{"formula": "α-cristobalite SiO2", "sg": "P41212", "case": "(001) surface, 10.6 Å film", "measured": "bulk SiO2 (phase not stated): band gap = 9.0 eV (300 K)", "xc": "r2SCAN", "computed energy band gap [eV]": 4.4}
{"formula": "ordered InTe₀.₅Se₀.₅", "case": "nanosheet", "xc": "PBEsol", "computed energy band gap [eV]": 1.5}
{"formula": "CdGeN₂", "sg": "P3m1", "case": "(112̄0) facet, film 8.2 angstroms in thickness", "xc": "PBEsol", "remark": "doubtful: the gap is so narrow that the bands may be crossed or inverted", "computed energy band gap [eV]": 0.1}
{"formula": "rocksalt PbTe", "case": "(001) facet, film 16.4 angstroms in thickness", "measured": "bulk PbTe (NaCl type, Fm-3m): band gap = 0.29 eV (at L)", "xc": "PBEsol", "computed energy band gap [eV]": 0.6}
{"formula": "RhRu₂", "sg": "C2/c", "case": "(001) facet, film 6.4 angstroms in thickness", "xc": "r2SCAN", "computed energy band gap [eV]": 0.0}
{"formula": "Si₃Ge₂Sn", "sg": "P3m1", "case": "(112̄0) facet, 6.0 Å thick hydrogen-passivated film", "xc": "PBEsol", "computed energy band gap [eV]": 1.4}
{"formula": "CdS", "sg": "P63/mmc", "case": "(11-20) surface, 3.8 Å film", "measured": "bulk CdS (wurtzite, P63mc): band gap = 2.42 eV (at Γ)", "xc": "HSEsol", "computed energy band gap [eV]": 3.0}
{"formula": "Cu2GaAlO4", "sg": "C2/m", "measured": "CuAl0.5Ga0.5O2 (alloy, R-3m): band gap = 2.84 eV (optical absorption)", "xc": "PBE", "computed energy band gap [eV]": 1.3}
{"formula": "VTi₂N₃", "sg": "I4/mmm", "xc": "BLYP", "computed energy band gap [eV]": 0.0}
{"formula": "AlIn₂P₂As", "sg": "P3m1", "case": "(112̄0) facet, film 4.1 angstroms in thickness", "xc": "HSEsol", "computed energy band gap [eV]": 2.5}
{"formula": "HfO2", "sg": "P42/nmc", "case": "(100) surface, 7.1 Å film", "measured": "bulk HfO2 (phase not stated): band gap = 5.68 eV (approximate value)", "xc": "LAK", "computed energy band gap [eV]": 4.3}
{"formula": "Cr₂O₅", "sg": "Pmmn", "case": "nanosheet, 2-layer slab", "xc": "rev-vdW-DF2", "remark": "doubtful", "computed energy band gap [eV]": 0.5}
{"formula": "W2MoS3Se3", "sg": "Cm", "xc": "GLLB-SC", "computed energy band gap [eV]": 1.3}
{"formula": "ilmenite NbLiO₃", "case": "(0001) facet, film 9.4 angstroms in thickness", "measured": "NbLiO3 (R3c): optical gap = 3.72 eV (single crystal, undoped)", "xc": "PBE", "computed energy band gap [eV]": 4.0}
{"formula": "W2CSi", "sg": "P-6m2", "case": "(11-20) surface, 5.9 Å film", "xc": "PBE", "computed energy band gap [eV]": 0.0}
{"formula": "β-MoGe₂", "case": "(001) facet, film 12.3 angstroms in thickness", "measured": "bulk MoGe2 (phase not stated): band gap = 0 eV (metallic, no gap)", "xc": "PBE", "computed energy band gap [eV]": 0.0}
{"formula": "CsO₃Cl", "sg": "Pmn2₁", "case": "(100) facet, film 9.8 angstroms in thickness", "xc": "HSE06@PBE", "computed energy band gap [eV]": 6.5}
{"formula": "ordered Mg₀.₂₅Zn₀.₇₅S₀.₇₅Se₀.₂₅", "sg": "Amm2", "xc": "PBE", "computed energy band gap [eV]": 1.8}
{"formula": "MgCaTe₂", "sg": "P3m1", "xc": "HSE06", "computed energy band gap [eV]": 3.1}
{"formula": "ordered Ga₀.₈Al₀.₂As", "sg": "Cm", "measured": "Ga0.8Al0.2As (alloy, F-43m): band gap = 1.76 eV (film, low temperature, -400 mV bias, photocurrent onset)", "xc": "HSE06@PBE", "computed energy band gap [eV]": 1.4}
{"formula": "B1 BaSe", "case": "(110) facet, film 4.7 angstroms in thickness", "measured": "bulk BaSe (Fm-3m): band gap = 3.6 eV", "xc": "r2SCAN", "computed energy band gap [eV]": 3.0}
{"formula": "ordered Ga₀.₅Al₀.₅N", "sg": "P4̄m2", "case": "(100) facet, film 11.0 angstroms in thickness", "xc": "PBEsol", "computed energy band gap [eV]": 2.0}
{"formula": "zincblende Si₀.₅Ge₀.₅", "measured": "Si0.5Ge0.5 (alloy, amorphous): optical gap = 1.45 eV (film, hydrogenated a-Si,Ge:H, about 50 at.% Ge, glow discharge, Tauc plot)", "xc": "HSE06", "computed energy band gap [eV]": 1.1}
{"formula": "ordered Zr₀.₅Ti₀.₅N", "sg": "R3̄m", "case": "(112̄0) facet, film 7.8 angstroms in thickness", "xc": "PBEsol", "computed energy band gap [eV]": 0.0}
{"formula": "AlBiSc₂O₆", "sg": "R3̄", "xc": "AM05", "computed energy band gap [eV]": 2.9}
{"formula": "SnHfSe₄", "sg": "C2/m", "xc": "GLLB-SC", "computed energy band gap [eV]": 0.9}
{"formula": "C2/c clinoferrosilite (FeSiO₃)", "case": "(001) facet, film 7.5 angstroms in thickness", "xc": "PBE0", "computed energy band gap [eV]": 2.0}
{"formula": "LiSiNO", "sg": "Pca2₁", "case": "(100) facet, film 5.2 angstroms in thickness", "xc": "HSE06@PBE", "computed energy band gap [eV]": 4.7}
{"formula": "rocksalt NaBr", "sg": "Fm3̄m", "measured": "band gap = 7.5 eV (NaCl structure, approximate value)", "xc": "SCAN", "computed energy band gap [eV]": 4.8}
{"formula": "ordered CuIn₀.₂₅Ga₀.₂₅Al₀.₅O₂", "sg": "P2/m", "xc": "HSE06", "computed energy band gap [eV]": 2.5}
{"formula": "PbGeSe₂", "case": "nanosheet", "xc": "HSE06", "computed energy band gap [eV]": 1.6}
{"formula": "anatase-type ZrO₂", "case": "(001) facet, film 8.0 angstroms in thickness", "measured": "ZrO2 (phase not stated): band gap = 5.8 eV (gate oxide)", "xc": "HSE06@PBE", "computed energy band gap [eV]": 5.3}